{"formula": "rock-salt cesium chloride", "measured": "melting point = 646 °C (β, NaCl type)", "xc": "DFT (r2SCAN)", "Tm [K]": 804.2}
{"formula": "cobalt monoboride (CoB)", "sg": "Pnma, orthorhombic", "measured": "melting point = 1733 K", "xc": "DFT (r2SCAN)", "Tm [K]": 1882}